Simulation summary

1. LuAlNb2O8 (#8): SevenNet-l3i5 (machine-learned potential) (remark: without LO-TO splitting) highest phonon wavenumber at q = 0 (without LO–TO splitting) 892 1/cm
2. palladium diselenide (#61), +2% uniaxial strain along [100]: GGA-PBEsol distance from palladium to the furthest atom in its first coordination sphere 2.612 Å, mean strain normal to the load axis -0.822 %
3. MnTl12 (#204): SevenNet-l3i5 (machine-learned potential) (remark: without LO-TO splitting) highest phonon wavenumber at q = 0 (without LO–TO splitting) 56 1/cm
4. Hf2N2Se (#194): r²SCAN CBM effective mass 0.42 m0
5. MgRh2In (#225): PBEsol+D3(BJ)-ATM cell volume per atom 15 Å3/atom
6. ordered Hg0.25Zn0.75S0.25Se0.75 (#8): Stillinger-Weber (force field) Hill-averaged shear modulus GH 28.01 GPa, polycrystalline Young's modulus (Hill) 74.02 GPa, Poisson's ratio (Hill) 0.322, longitudinal acoustic velocity (polycrystalline average) 4.239 km s⁻¹, shear sound speed (polycrystalline) 2.174 km s⁻¹, θD from the mean sound velocity 253.8 K
7. SrAl2 (#141): GGA-PBEsol (ρλ)_c 23.33 10⁻¹⁶ Ω m²
8. LiAgAsCl6 (#5): DFT-LDA calculated electronic band gap 0.0 eV
9. Cu3Ti (#225): r²SCAN cell volume per atom 13 Å3/atom
10. MoCo3 (Pm-3m): RPA@PBEsol (remark: doubtful: it includes the strain energy of another functional's geometry) enthalpy of formation 0.1 eV atom⁻¹ [lab value: MoCo3 (P63/mmc): formation enthalpy = -21.2 kJ/mol (298 K, solid-electrolyte emf data)]
11. HfCo2Au (P4/mmm): r²SCAN cell volume per atom 14 Å3/atom
12. Ba2AlTaO6 (P4/mmm): r²SCAN calculated electronic band gap 1.3 eV
13. TiNiCuAl (#216): GGA-PBEsol softest optical mode frequency at q = 0 (negative if unstable) 132.4 1/cm, λe-ph 0.304, electronic mean free path ℓ at 300 K 5.057 nm
14. YPdHgGe2 (#119), on the lattice of YPdZnGe2: HSE (remark: without LO-TO splitting) highest phonon wavenumber at q = 0 (without LO–TO splitting) 336 1/cm
15. K2Na2SiCN4 (#8): r²SCAN mass density 2.052 g/cm^3, average distance from each atom to its closest neighbor 1.868 Å, a-axis length 11.66 Å, cell length b 5.507 Å, lattice parameter c 5.559 Å, lattice parameter β (conventional cell) 92.80 degrees
16. Sc4Au3In (#166), +2% biaxial strain in the (10-10) plane, other dimensions held: r2SCAN+SOC electronic DOS in a window of about ±0.2 eV centered on the Fermi energy 0.683 states/eV per atom, E(ε) − E(0) 10.96 meV per atom, average in-plane stress (σxx + σyy)/2 (tensile > 0) 4.143 GPa